DFT results

Within r2SCAN, Ge5C in #156 (remark: without LO-TO splitting) is found to have a highest zone-center phonon of 636 cm-1. Within MACE-MPA-0 (machine-learned potential), Au4O3 in #141 (remark: without LO-TO splitting) is found to have a highest zone-center phonon of 538 cm-1. PtNiGe2Si2 in #166 (uniaxial strain ∥ [0001]: +2.4%) was studied in HSE06 (remark: without LO-TO splitting), where its highest zone-center phonon equals 297 cm-1. CrB-type manganese monoboride was studied in PET-OMat-S (machine-learned potential) (remark: without LO-TO splitting), where its highest zone-center phonon equals 755 cm-1. Within PBEsol, chromium monocarbide (CrC) in #63 (constrained to the CrB lattice) (remark: without LO-TO splitting) is found to have a highest zone-center phonon of 507 cm-1. BaSrBi2O2Te3 in #8 was studied in PBEsol (remark: without LO-TO splitting), where its highest zone-center phonon equals 486 cm-1. Within HSE06+D3(BJ), 1T-tantalum(IV) sulfide (uniaxial strain ∥ [11-20]: +2.4%) (remark: without LO-TO splitting) is found to have a highest zone-center phonon of 396 cm-1. Experiment gives unstrained TaS2 (2H, P63/mmc) a highest zone-centre phonon of 400 cm⁻¹ (Raman spectroscopy). ZrMnCoGe in #216 (constrained to the TiMnCoGe lattice) was studied in PBEsol (remark: without LO-TO splitting), where its highest zone-center phonon equals 301 cm-1. HgNi in #221 (-2.25% biaxial strain in (001), no Poisson relaxation) was studied in HSE06 (remark: without LO-TO splitting), where its highest zone-center phonon equals 203 cm-1. Within r2SCAN, NbRuMo4 in Cmm2 (remark: without LO-TO splitting) is found to have a highest zone-center phonon of 256 cm-1. Within LDA, CdBiS2I in C2/m (remark: without LO-TO splitting) is found to have a highest zone-center phonon of 293 cm-1. Within MACE-MPA-0 (machine-learned potential), Sc4Se3O4 in Amm2 (remark: without LO-TO splitting) is found to have a highest zone-center phonon of 488 cm-1. Within PET-OMAD-S (machine-learned potential), TiZnSi in Cmcm (remark: without LO-TO splitting) is found to have a highest zone-center phonon of 404 cm-1. ZrMoS2Te2 in #187 was studied in r2SCAN+rVV10 (remark: without LO-TO splitting), where its highest zone-center phonon equals 364 cm-1. Ga2AlP2Sb in #119 was studied in PBEsol+D3(BJ) (remark: without LO-TO splitting), where its highest zone-center phonon equals 435 cm-1. Within SevenNet-0 (machine-learned potential), In5NP4 in R3m (+3% uniaxial strain along [0001]) (remark: without LO-TO splitting) is found to have a highest zone-center phonon of 429 cm-1.